First-principles data

1. Mg2InVN4 (I-42m): r2SCAN+rVV10 mean atomic volume 12.7 A^3/atom
2. Sc2HTe (P4/nmm): r2SCAN+rVV10 mean atomic volume 19.1 A^3/atom
3. Cs8Na2In2OS7 (P1): r2SCAN+rVV10 mean atomic volume 32.9 A^3/atom
4. ZnMoO4 (I-4): r2SCAN+U mean atomic volume 25.0 A^3/atom; vs measured: ZnMoO4 (P-1): volume = 14.27 Å³/atom (diffraction)
5. Bi2O3 (Pccn): HSE mean atomic volume 19.2 A^3/atom; vs measured: volume = 17.62 Å³/atom (293 K, diffraction)
6. PbBrF (P4/nmm): r2SCAN+rVV10 mean atomic volume 21.9 A^3/atom; vs measured: volume = 22.10 Å³/atom (diffraction)
7. Mo3Ge2Si4 (Fmmm): r²SCAN mean atomic volume 13.9 A^3/atom
8. Sc8Ta8N16H (P-6m2), without spin polarization: r²SCAN mean atomic volume 10.5 A^3/atom
9. BiCdO2Cl (P4mm): r2SCAN+D4 mean atomic volume 20.1 A^3/atom; vs measured: BiCdO2Cl (P21/m): volume = 18.65 Å³/atom (293 K, diffraction)
10. LiSc7Al(NH)(NH2)3F20 (P1): r²SCAN mean atomic volume 11.5 A^3/atom
11. PdTi16V7O40 (P-1): r2SCAN+U mean atomic volume 10.8 A^3/atom
12. Y2TeO6 (P42/mnm): HSE mean atomic volume 13.5 A^3/atom; vs measured: Y2TeO6 (P212121): volume = 13.08 Å³/atom (293 K, diffraction)
13. Sn3O2F2 (P2_1/m): r2SCAN+rVV10 mean atomic volume 17.2 A^3/atom
14. KCa7InSn6Te7O42 (P3): r2SCAN+rVV10 mean atomic volume 13.5 A^3/atom
15. Ti5Re21Si3 (R3m): r²SCAN mean atomic volume 14.8 A^3/atom
16. Bi12Se19 (R-3m): r2SCAN+rVV10 mean atomic volume 29.0 A^3/atom
17. BaCu2Al (R-3m): r²SCAN mean atomic volume 23.0 A^3/atom
18. Heusler Co2TaAl: r²SCAN mean atomic volume 13.0 A^3/atom
19. Cs16Ag7In8GaCl48 (Fm-3m): HSEsol mean atomic volume 28.3 A^3/atom
20. Ag7MnHfV7F48 (C2/m): r2SCANh mean atomic volume 15.4 A^3/atom
21. Ag3Bi4O12 (Im-3): r²SCAN mean atomic volume 14.6 A^3/atom
22. ThHf2ZrN4 (R-3m): r²SCAN mean atomic volume 12.9 A^3/atom
23. CuZn2InTe2Se2 (C2): r2SCAN+rVV10 mean atomic volume 26.1 A^3/atom
24. Ni8O7 (Pmmm): r²SCAN mean atomic volume 9.3 A^3/atom
25. Hf2Hg (P6_3/mmc): r²SCAN mean atomic volume 22.0 A^3/atom
26. MgZn2-type CeOs2: r²SCAN mean atomic volume 18.2 A^3/atom
27. LaMgGe (P4/nmm), without spin polarization: r²SCAN mean atomic volume 24.8 A^3/atom
28. NbBC (Cmcm): r²SCAN mean atomic volume 9.5 A^3/atom
29. Sr2CaONF (Imm2): r²SCAN mean atomic volume 16.9 A^3/atom
30. Ag9Ta8O24 (R-3): r²SCAN mean atomic volume 13.7 A^3/atom
31. SrY2ZrN4 (Cmmm): r²SCAN mean atomic volume 14.6 A^3/atom
32. Si2C2O (R-3m): r²SCAN mean atomic volume 10.1 A^3/atom